Calculated properties

At the PBEsol level, Cu3Se2Te (P3m1, no. 156) (-1% (0001) biaxial strain) shows a lattice constant a of 3.929 Å, a lattice constant c of 18.00 Å, a density of 6.569 g/cm³, a mean distance to the nearest neighbour of 2.415 Å, a shortest distance from Cu to its first shell of neighbours of 2.339 Å and a longest distance from Cu to its first shell of neighbours of 2.649 Å.
At the PBE level, Ge2Si (C2/m) shows a lattice constant a of 13.27 Å, a lattice constant b of 4.007 Å, a lattice constant c of 5.658 Å, a density of 4.231 g/cm³, a mean distance to the nearest neighbour of 2.412 Å and a β of the conventional cell of 115.2 °.
At the PBE+U level, KCoSn3O8 (Cm) shows a lattice constant a of 14.61 Å, a lattice constant b of 3.176 Å, a lattice constant c of 10.21 Å and a β of the conventional cell of 133.7 °.
At the PBE+U level, DyEu4Tl2In (I4/mcm, no. 140) shows a lattice constant a of 13.17 Å and a lattice constant c of 6.402 Å.
According to PBE+U, AgAuCoO2 (C2/c) has a lattice constant a of 8.264 Å, a lattice constant b of 9.682 Å, a lattice constant c of 5.816 Å and a β of the conventional cell of 132.3 °.
At the PBE level, nickel shows a lattice constant a of 3.516 Å, a density of 8.965 g/cm³, a mean distance to the nearest neighbour of 2.487 Å and a shortest distance from Ni to another atom of 2.487 Å. When Ni (Fm-3m) is measured, a = 3.52 Å (fcc, 298 K) and the density is 8.91 g/cm³ (300 K, bulk).
At the PBEsol level, In4Al2P5Sb (Pm, no. 6) (uniaxial [001] strain of -3%) shows a lattice constant a of 7.227 Å, a lattice constant b of 4.153 Å, a lattice constant c of 9.801 Å, a density of 4.459 g/cm³, a mean distance to the nearest neighbour of 2.449 Å and a shortest distance from Sb to its first shell of neighbours of 2.610 Å.
At the r2SCAN level, KMgNiO6I (P312, no. 149) (+3.6% (0001) biaxial strain) shows a lattice constant a of 5.370 Å, a lattice constant c of 6.415 Å, a density of 3.575 g/cm³, a mean distance to the nearest neighbour of 2.053 Å, a shortest distance from O to its first shell of neighbours of 1.911 Å and a longest distance from O to its first shell of neighbours of 2.132 Å.
According to PBEsol, La2VMoN4 (P-6m2, no. 187) (+1% (0001) biaxial strain) has a lattice constant a of 3.097 Å, a lattice constant c of 11.80 Å, a density of 8.149 g/cm³, a mean distance to the nearest neighbour of 2.220 Å, a shortest distance from N to its first shell of neighbours of 2.120 Å and a longest distance from N to its first shell of neighbours of 2.573 Å.
According to PBE, Ni4GeSi3 (Pm, no. 6) (uniaxial [100] strain of +1.5%) has a lattice constant a of 5.329 Å, a lattice constant b of 3.345 Å, a lattice constant c of 5.687 Å, a density of 6.415 g/cm³, a mean distance to the nearest neighbour of 2.310 Å and a shortest distance from Ge to its first shell of neighbours of 2.362 Å.
According to r2SCAN, beta-Ag2Te (P21/c) has a lattice constant a of 7.992 Å, a lattice constant b of 4.499 Å, a lattice constant c of 9.056 Å, a density of 8.245 g/cm³, a mean distance to the nearest neighbour of 2.865 Å and a β of the conventional cell of 121.9 °. Measurements on Ag2Te (P21/c) find a = 8.162, b = 4.467, c = 8.973 Å (monoclinic beta phase, P21/c setting, on the paper's own axes) and a density of 8.4 g/cm³ (hessite, monoclinic, specific gravity of mineral).
According to LDA, β-lead fluoride has a lattice constant a of 5.806 Å, a density of 8.322 g/cm³ and a mean distance to the nearest neighbour of 2.514 Å. In the lab, it shows a = 5.94 Å (β, fluorite) and a density of 7.79 g/cm³ (fluorite, single crystal, 300 K, X-ray density).
According to PBEsol, Cd3Zn2S3Se2 (R3m, no. 160) has a lattice constant a of 4.065 Å, a lattice constant c of 49.92 Å, a density of 5.035 g/cm³ and a mean distance to the nearest neighbour of 2.425 Å.
At the PBE+U level, Co2Os2O7 (Fd-3m) shows a lattice constant a of 9.997 Å.
At the PBEsol level, MoTiTe4 (P4/mmm, no. 123) (+1.5% (001) biaxial strain) shows a lattice constant a of 4.809 Å, a lattice constant c of 6.542 Å, a density of 7.180 g/cm³, a mean distance to the nearest neighbour of 2.898 Å, a shortest distance from Ti to its first shell of neighbours of 2.923 Å and a longest distance from Ti to its first shell of neighbours of 2.923 Å.
According to PBE, RhCo2Ni (Pmm2, no. 25) (uniaxial [010] strain of -2.4%) has a lattice constant a of 2.615 Å, a lattice constant b of 4.035 Å, a lattice constant c of 4.453 Å, a density of 9.877 g/cm³, a mean distance to the nearest neighbour of 2.496 Å and a shortest distance from Co to its first shell of neighbours of 2.481 Å.